DFT results

[r²SCAN] nickel ruthenium silicide Ni3RuSi2 (Pmc2_1): ΔE_f = -0.54 eV per atom
[r²SCAN+rVV10] barium thorium sulfide Ba3ThS7 (Imm2), (100)-oriented surface: ionization potential = 4.62 eV
[r²SCAN+rVV10 with independent particles and r²SCAN+rVV10's gap, at 589 nm] Ge1 N1 Na1 (P6_3mc), gap: own, wavelength: 589, thickness: 500: real part of the refractive index at 589 nm (provided the direct gap exceeds the photon energy) = 2.84, optical birefringence at λ = 589 nm (provided ħω is below the direct bandgap) = 0.331
[r²SCAN] zinc molybdenum nitride ZnMoN2 (P6_3mc), gap: own, wavelength: 589, thickness: 500: calculated optical absorption edge minus bandgap = 1.49 eV, calculated E_P at the smallest direct gap = 0.16 eV, refractive index n (λ = 589 nm) = 4.04, Δn(589 nm) = 0.676
[Boltzmann equation in r²SCAN+rVV10] lanthanum gallium telluride La2GaTe (Cmcm): fraction of the phonon thermal conductivity carried by interband tunneling at room temperature (r2SCAN BTE) = 2.64 %, r2SCAN BTE mode-averaged phonon linewidth normalized by frequency at room temperature = 1.60 %
[Boltzmann equation in PET-OMat, on a structure that the potential relaxed and DFT didn't] calcium lanthanum cobalt oxide CaLa2CoO6 (R-3), temperature: 300 (remark: without scattering by spins): κ_lat along the b axis at room temperature from the phonon Boltzmann equation with a machine-learned potential = 2.22 W/m·K, c-axis phonon thermal conductivity κ_ph at room temperature (Boltzmann transport equation, MLFF) = 1.84 W/m·K
[GGA-PBEsol] intermetallic CeNiIn (P-62m): crystallographic density D_x = 8.68 g cm⁻³, electronic density of states at the Fermi level N(E_F) = 0.76 per eV per atom
[phonons alone in PBEsol, with the spins held in order, at 300 K] intermetallic Co2FeGa (Fm-3m): electron mean free path due to electron-phonon scattering at room temperature = 22.1 nm, ρ_ph(300 K) = 6.09 μΩ·cm [expt.: resistivity = 20 μΩ cm (polycrystal, 295 K, DC four-terminal)]
[r²SCAN0] tristrontium silicate (I4/mcm): total (electronic + ionic) dielectric constant = 17.2
[r²SCAN+rVV10] Cu1 Ge1 P3 Si1 (Cm): compression modulus = 100 GPa
[r²SCAN] P2 Se6 Sn1(0001) surface (R3): surface energy γ = 0.04 J m⁻²
[r²SCAN] magnesium hafnium nitride MgHf4N5 (I4/m), (310)-oriented surface: work function = 1.94 eV